Calculated properties

CaSi₂B₂O₈ (space group No. 147) | HSE | computed smallest direct band-gap energy Eg,dir 8.17 eV
MgSi12C12 (space group P-6m2) | HSE | computed smallest direct band-gap energy Eg,dir 2.77 eV
(SF₃)(BF₄) (space group No. 62) | HSE | computed smallest direct band-gap energy Eg,dir 7.61 eV
ordered LiInTe₀.₅S₁.₅ (space group No. 5) | HSE | computed smallest direct band-gap energy Eg,dir 2.75 eV
Al4Si4C7 (space group R-3m) | HSE | computed smallest direct band-gap energy Eg,dir 2.38 eV
CuGe₃SbSe₅ (space group No. 156) | HSE | computed smallest direct band-gap energy Eg,dir 0.53 eV | ρ 5.79 g/cm^3 | energy above the convex hull of competing phases 113 meV/atom
LaYTi₂O₅S₂ (space group No. 107) | HSE | computed smallest direct band-gap energy Eg,dir 1.93 eV | computed Eg^SOC 1.86 eV
Bi₂S₃ (space group No. 166) | HSE | computed smallest direct band-gap energy Eg,dir 1.28 eV; vs experiment: Bi2S3 (Pnma): smallest direct gap = 1.7 eV (electrodeposited film)
ordered Cd₀.₅Zn₀.₅O (space group No. 115) | HSE | computed smallest direct band-gap energy Eg,dir 1.47 eV | ρ 6.24 g/cm^3 | energy above the convex hull of competing phases 47 meV/atom
monoclinic LiVO₃ (space group No. 15) | HSE | computed smallest direct band-gap energy Eg,dir 4.76 eV; vs experiment: band gap = 3.1 eV (powder, 295 K, diffuse reflectance)
Li₂CaSnGeTe₄ (space group No. 8) | r²SCANh | computed smallest direct band-gap energy Eg,dir 1.49 eV | computed Eg^SOC 1.37 eV | energy above the convex hull of competing phases 61 meV/atom
TlBO₂ (space group No. 148) | HSE | computed smallest direct band-gap energy Eg,dir 4.37 eV
Hf₃GeO₈ (space group No. 215) | r²SCAN | computed smallest direct band-gap energy Eg,dir 4.93 eV
BeB₂S₄ (space group No. 82) | HSE | computed smallest direct band-gap energy Eg,dir 3.30 eV
CsCuPTe₂Se (space group No. 14) | HSE | computed smallest direct band-gap energy Eg,dir 2.02 eV | computed Eg^SOC 1.83 eV
ordered CaSnTe₁.₅Se₀.₅ (space group No. 11) | HSE | computed smallest direct band-gap energy Eg,dir 0.80 eV
PbGeTe₂ (space group No. 160) | HSE | computed smallest direct band-gap energy Eg,dir 0.97 eV
Ce₂Dy₆Lu₄Pt₃Al₂Sn₇O₄₂ (space group No. 164) | HSE (remark: 4f levels left out) | computed smallest direct band-gap energy Eg,dir 1.99 eV
(OF₂)(PF₅) (space group No. 4) | HSE | computed smallest direct band-gap energy Eg,dir 5.92 eV
TiRu3O8 (space group P21/c) | r²SCAN | computed smallest direct band-gap energy Eg,dir 0.20 eV
half-Heusler TiPtSn | HSE | computed smallest direct band-gap energy Eg,dir 2.18 eV
KLiTe (space group No. 194) | HSE06+D3 | computed smallest direct band-gap energy Eg,dir 3.55 eV | ρ 3.40 g/cm^3
TaNbSiTe₄ (space group No. 14) | HSE | computed smallest direct band-gap energy Eg,dir 0.41 eV
Na₄Li₂CaPdSc₂O₈ (space group No. 2) | r²SCAN+rVV10 | computed smallest direct band-gap energy Eg,dir 2.57 eV
α-Zn₃P₂ | HSE | computed smallest direct band-gap energy Eg,dir 1.17 eV | ρ 4.58 g/cm^3 | energy above the convex hull of competing phases -80 meV/atom; vs experiment: band gap = 1.5 eV (300 K, direct), density = 4.55 g/cm³ (tetragonal D5_9 type)
ordered Hg₀.₅Zn₀.₅Se (space group No. 33) | HSE06+D3 | computed smallest direct band-gap energy Eg,dir 1.13 eV | computed Eg^SOC 1.01 eV | ρ 7.06 g/cm^3 | energy above the convex hull of competing phases 9 meV/atom
IrAsS (space group No. 61) | HSE | computed smallest direct band-gap energy Eg,dir 2.56 eV | computed Eg^SOC 2.44 eV
Tm2TeS2 (space group Immm) | HSE (remark: 4f levels left out) | computed smallest direct band-gap energy Eg,dir 2.82 eV
MgTi2O5 (space group Cmc21) | HSE | computed smallest direct band-gap energy Eg,dir 4.51 eV; vs experiment: MgTi2O5 (alloy, Cmcm): band gap = 3.4 eV
CuFeSe₂ (space group No. 122) | HSE | computed smallest direct band-gap energy Eg,dir 1.52 eV
Cs2AgAl3Te6 (space group C2/c) | HSE | computed smallest direct band-gap energy Eg,dir 2.54 eV
SrCa₂Co₃N₃ (space group No. 65) | HSE | computed smallest direct band-gap energy Eg,dir 0.76 eV